Compound & Symmetry & Theory & Calculated band gap [eV] & measured \\
\hline
Cs2LaYS4 & R-3m & hybrid DFT (HSE06) & 3.20 & - \\
Ag4 Cl1 I3 & #221 & r²SCAN+rVV10 & 0.64 & - \\
TiTeS & P-3m1 & vdW-DF3-opt2 & 0.00 & - \\
InS3 & C2 & hybrid DFT (HSE06) & 1.89 & - \\
RaSrAs2 & P-6m2 & hybrid DFT (HSE06) & 0.55 & - \\
Cu3 Nb1 S2 Se2 & #216 & hybrid DFT (HSE06) & 2.34 & - \\
Na2Sn2O3 & Pmn21 & hybrid DFT (HSE06) & 2.02 & - \\
Cu1 In5 S8 & #216 & hybrid DFT (HSE06) & 1.08 & Cu1 In5 S8 (alloy, Fd-3m): band gap = 1.35 eV (0 K, intrinsic resistivity and Hall effect) \\
Bi1 Te1 Th1 & #129 & vdW-DF-cx & 0.00 & - \\
SrCu2GeSe4 & Ama2 & hybrid DFT (HSE06) & 1.71 & - \\
Cr1 O12 Sc6 & #148 & hybrid DFT (HSE06) & 1.93 & - \\
Cs2 Hf1 O3 & #63 & hybrid DFT (HSE06) & 5.43 & - \\